First-principles data

At the SevenNet-0 (machine-learned potential) level, CuPbAs (space group #131) shows a formation energy from the elements of 0.24 eV atom⁻¹.
At the PBE level, VSe (space group P63/mmc) (remark: not the ground state) shows a product of resistivity and electron mean free path along the c direction of 8.144 10⁻¹⁶ Ω m².
According to PBE+U, Rb2Co2Si2O7 (space group P-31m) has an average volume per atom of 12.3 Å^3/atom.
According to WC, TiSi (space group #65) (P = 7.5 GPa) has a N(E) within ~0.2 eV of EF of 0.496 states/eV per atom.
At the PBEsol level, FeAgSi2 (space group #31) (P = 6 GPa) shows a N(E) within ~0.2 eV of EF of 0.265 states/eV per atom, a DOS spin polarization near EF of 40.83 % and a maximum local spin moment of 1.035 μ_B.
According to PBE, defect pyrochlore AgTaO3 ((110) plane strained biaxially by +2.4%, remaining dimensions unchanged) (remark: doubtful) has a hole effective mass (harmonic mean over directions) of 1.111 m₀.
According to LDA, orthorhombic TiNiSi (space group Pnma) (+2% biaxial strain in the (001) plane, other dimensions held) has a N(E) within ~0.4 eV of EF of 0.547 states/eV per atom, an E_strain of 13.63 meV per atom and a ⟨σ∥⟩ (tension positive) of 8.261 GPa.
At the PBE level, wurtzite ZnS shows a lowest zone-centre optic mode frequency (negative when imaginary) of 67.53 1/cm.
At the PBEsol level, Th3Al2 (space group #127) (+1.5% (001) biaxial strain) shows an average volume per atom of 26.8 Å^3/atom.
At the r2SCAN level, GaAl3N4 (space group #115) (-3.6% (110) biaxial strain) shows an average volume per atom of 10.3 Å^3/atom.
According to LDA, HfSiO4 (space group #186) (remark: doubtful) has a hole effective mass (harmonic mean over directions) of 2.150 m₀.
At the PBEsol level, cubic perovskite CsSnBr3 shows an average volume per atom of 38.7 Å^3/atom.
At the PBE level, a nanosheet of InSbTe2Se (at the lattice parameters of BiSbTe2Se) (remark: doubtful) shows an electron affinity of 5.11 eV.
According to PBE, cubic SrSnO3 (space group #221) has an average volume per atom of 13.9 Å^3/atom. Measurements on SrSnO3 (Pnma) find a volume of 13.13 Å³/atom (diffraction).
At the PBEsol level, Hf2WC3 (space group #139) (remark: without LO-TO splitting) shows a highest-frequency Γ mode without LO–TO splitting of 698 1/cm.
At the HSEsol level, Sc3InAl2N6 (space group #156) (P = 4 GPa) shows a calculated Eg (direct) of 2.448 eV.